[DFT (PBEsol)] Cd4ZnSe2Te3 [Imm2]: formation energy from the elements = -0.4 eV per atom
[DFT (r2SCAN)] Ta4WN5 [P-6m2]: DOS near EF (about ±0.2 eV) = 0.227 states/eV per atom
[hybrid DFT (HSE06)] Al4PAs2Sb [P3m1], keeping the Ga4PAs2Sb lattice: calculated lowest direct bandgap = 1.167 eV
[MACE-MPA-0 (machine-learned potential)] Ca2RuSnO6 [P4/mmm]: softest optical mode frequency at q = 0 (negative if unstable) = -148.7 cm⁻¹
[vdW-DF-cx] ScCu3In2O6 [C2/m]: calculated band-gap energy = 1.0 eV
[RPBE] In2AsSb [P3m1], keeping the Ga2AsSb lattice: calculated band-gap energy = 0.0 eV [experimental value: InAs0.50Sb0.50 (alloy, zinc blende, F-43m): band gap = 0.11 eV (film, 5 K, magneto-infrared transmission)]
[PBE+D3(BJ)] tetragonal LaOBiS2, ε_[110] = +0.75%, uniaxial: softest optical mode frequency at q = 0 (negative if unstable) = -54.71 cm⁻¹
[DFT (PBEsol)] PbB2SiO6 [R-3]: crystallographic density Dx = 5.652 g/cm³, average nearest-neighbour interatomic distance = 1.539 Å, length of lattice vector a = 4.706 Å, unit-cell parameter c = 16.21 Å, ⟨dNN⟩ (Si site, 6-fold coordination) = 1.790 Å
[DFT (PBEsol)] CaTi2GeO6 [Fm-3m]: length of lattice vector a = 7.684 Å, crystallographic density Dx = 4.456 g/cm³, average nearest-neighbour interatomic distance = 2.080 Å, minimum first-shell coordination distance d_min of Ge = 2.717 Å, longest center-to-vertex distance in the Ge coordination polyhedron = 2.717 Å
[DFT (PBE)] Cu3AsP2Cl2 [Fmm2]: atomic volume = 21 Å3/atom
[MACE-MPA-0 (machine-learned potential)] MgTiO3 [R3m]: softest optical mode frequency at q = 0 (negative if unstable) = -80.05 cm⁻¹
[SevenNet-l3i5 (machine-learned potential)] BaCoWSnO6 [F-43m] (remark: without LO-TO splitting): top zone-centre optical mode = 777 cm⁻¹
[DFT-LDA] Pb3GeS4 [P4/mmm]: formation energy from the elements = -0.5 eV per atom
[HSE06@PBE] W2SeTe3 [P3m1], (0001)-plane biaxial strain: -2.4%, cell clamped out of plane: calculated band-gap energy = 1.1 eV
[DFT (PBE)] Li2Mn3TaO8 [C2/m]: total magnetic moment per atom = 0.3 Bohr magnetons per atom
[PBE+U] V2MnCoAs2 [R3m], (11-20) in-plane biaxial strain of -1.5%: E(ε) − E(0) = 6.483 meV/atom, ⟨σ∥⟩ (tension positive) = -4.979 GPa